{"formula": "Ga6N5As", "sg": "P31m", "xc": "GGA-PBEsol", "electron effective mass [electron masses]": 0.12}
{"formula": "HgCd3Te4", "sg": "Pmm2, No. 25", "xc": "r²SCAN", "remark": "without LO-TO splitting", "highest zone-center phonon [cm⁻¹]": 151}
{"formula": "Sn2O3", "sg": "C2/m, No. 12", "case": "+1% (001) biaxial strain", "xc": "rVV10", "computed smallest direct gap [eV]": 1.605}
{"formula": "Mn2CoB2", "sg": "Cmmm", "xc": "r²SCAN", "lattice constant a [Å]": 2.936, "lattice constant b [Å]": 10.55, "lattice constant c [Å]": 2.960, "density [g/cm³]": 6.895, "mean distance to the nearest neighbour [Å]": 2.014}
{"formula": "SrGe2I6", "sg": "C2/m, No. 12", "xc": "SOGGA", "electron effective mass [electron masses]": 0.47}
{"formula": "Ag2HgGeSe2Te2", "sg": "Fmm2, No. 42", "case": "uniaxial strain ∥ [100]: -3%", "xc": "SG4", "volume [Å³ per atom]": 28}
{"formula": "Au3Cu", "sg": "I4/mmm, No. 139", "case": "+2.4% (100) biaxial strain", "xc": "r²SCAN+D4", "volume [Å³ per atom]": 16, "measured": "unstrained Au3Cu (Pm-3m): volume 15.58 Å³/atom (diffraction)"}
{"formula": "CaZr2SeO8", "sg": "Cmmm, No. 65", "xc": "GGA-PBEsol", "volume [Å³ per atom]": 12}
{"formula": "Mg4HfGe3O12", "sg": "P-1, No. 2", "xc": "MACE-MPA-0 (machine-learned potential)", "lowest optical phonon at the zone centre (negative if imaginary) [cm⁻¹]": -66.63}
{"formula": "Zn4Cd2Te5Se", "sg": "Cm, No. 8", "xc": "PET-MAD-S 1.6 (machine-learned potential)", "formation energy [eV per atom]": -0.6}
{"formula": "MgYScAl", "sg": "F-43m", "xc": "HSE", "density of states within about 0.2 eV of the Fermi level [states/eV per atom]": 0.424, "mean Fermi velocity [10⁵ m/s]": 4.871, "shear modulus (Hill average) [GPa]": 43.83, "Young's modulus (Hill average) [GPa]": 106.5, "elastic constant C11 [GPa]": 89.59, "elastic constant C12 [GPa]": 48.33}
{"formula": "CaLuGaSi", "sg": "Amm2", "case": "on the lattice of CaLaGaSi", "xc": "HSE", "remark": "doubtful", "mean Fermi velocity [10⁵ m/s]": 3.308}